## N4 Ru1 Ti1 V2 (P3̄m1, No. 164)
DFT (PBEsol) results
atomic volume: 9 Å3/atom

## Ga5As4Sb (I-4m2)
GFN1-xTB (tight binding) results
atomic volume: 25 Å3/atom

## Au1 Ga1 La1 Mg1 (F4̄3m, No. 216)
DFT (r2SCAN) results
atomic volume: 23 Å3/atom

## Cu1 Ir1 Ru1 (P4/nmm, No. 129)
DFT (LDA) results
atomic volume: 13 Å3/atom

## Mo1 S3 Te1 Zr1 (P3m1, No. 156), at 4 GPa
rVV10 results
atomic volume: 20 Å3/atom

## Bi1 Br1 Mg1 S2 (C2/m, No. 12)
PET-MAD-S 1.6 (machine-learned potential) results
atomic volume: 24 Å3/atom

## Ca3 Pt1 Sr1 (Pm3̄m, No. 221)
r2SCAN+rVV10 results
atomic volume: 37 Å3/atom

## As2 Ca1 Ir1 Ru1 (I4̄m2, No. 119)
hybrid DFT (HSE06) results
atomic volume: 19 Å3/atom

## wurtzite BP (P63mc)
TM results
atomic volume: 11 Å3/atom
observed: BP (F-43m): volume 11.77 Å³/atom (diffraction)

## Ti3N (P6322)
r2SCAN+SOC results
atomic volume: 14 Å3/atom

## BeCu2GeSe4 (I-42m)
DFT (r2SCAN) results
atomic volume: 20 Å3/atom

## As1 Au1 Sb1 (P3m1, No. 156)
hybrid DFT (HSE06) results
atomic volume: 22 Å3/atom

## Ge1 Li2 S2 Se2 Th1 (P2/m, No. 10)
hybrid DFT (HSE06) results
atomic volume: 22 Å3/atom

## Co1 Hf1 P1 (P6̄m2, No. 187)
DFT (PBEsol) results
atomic volume: 14 Å3/atom

## Pd1 Pt1 W1 (Cmcm, No. 63), +3.6% biaxial strain in the (100) plane
DFT (r2SCAN) results
atomic volume: 16 Å3/atom

## MnTlSn (I4mm)
hybrid DFT (HSE06) results
remark: doubtful: it relaxed to a cell whose proportions differ from the given one's by over 8%
atomic volume: 25 Å3/atom